## MgB2SiO6 [R-3]
DFT (PBEsol) results
formation enthalpy: -2.65 eV per atom

## HfNbC2 [P4/mmm]
DFT (PBEsol) results
D(E) averaged from about 0.2 eV below to about 0.2 eV above EF: 0.297 states/eV per atom
Fermi velocity averaged over the Fermi surface: 7.099 10⁵ m/s
G_Hill: 207.3 GPa
Hill-averaged Young's modulus: 501.7 GPa
elastic modulus C11: 549.2 GPa
elastic modulus C12: 193.1 GPa

## potassium strontium rhodium fluoride (KSrRhF6) [P312]
HISS results
calculated smallest direct gap: 5.951 eV
G_Hill: 21.45 GPa
Hill-averaged Young's modulus: 56.98 GPa
elastic modulus C11: 89.22 GPa
elastic modulus C12: 51.99 GPa
elastic modulus C13: 43.13 GPa

## HfZrAsP [P-6m2]
r2SCAN meta-GGA results
average volume per atom: 19.1 Å3/atom

## Cs3La3TeS5 [Cm]
r2SCAN meta-GGA results
average distance from Te to its 3 nearest neighbors: 3.265 Å
average distance from S to its 3 nearest neighbors: 2.925 Å

## 3R-MoSSe [R3m], -1.5% biaxial strain in the (0001) plane
evGW0@PBEsol results
calculated smallest direct gap: 2.189 eV

## MnPdNi4 intermetallic [F-43m]
DFT (PBEsol) results
K0: 191 GPa

## titanium nickel silicide (TiNiSi) [P63mc]
HSE06 hybrid DFT results
average volume per atom: 13.2 Å3/atom
experiment: TiNiSi (Pnma): volume 13.19 Å³/atom (diffraction)

## SrZn5 [P6/mmm]
r2SCAN meta-GGA results
formation enthalpy: -0.23 eV per atom

## Ti3Fe intermetallic [Immm]
DFT (PBEsol) results
K0: 147 GPa

## CaLaPtCu [Amm2]
r2SCAN meta-GGA results
lowest optical-branch frequency at the BZ center (negative for an imaginary mode): 82.49 cm-1

## Zr4MoPd [P4/mmm]
r2SCAN meta-GGA results
ρ × λ parallel to the c axis: 13.66 10⁻¹⁶ Ω m²

## ordered InP0.4Sb0.6 [I-4m2]
r2SCAN+D3(BJ)-ATM results
formation enthalpy: -0.23 eV per atom

## Cu2ZnSiSSe3 [Cm]
r2SCAN meta-GGA results
harmonic average of the effective mass of holes over crystal directions: 0.395 mₑ

## barium magnesium antimonide (BaMg2Sb2) [Fddd]
HSE06 hybrid DFT results
calculated smallest direct gap: 0.981 eV

## MgZrNi4 intermetallic [F-43m]
r2SCAN meta-GGA results
D(E) averaged from about 0.2 eV below to about 0.2 eV above EF: 0.578 states/eV per atom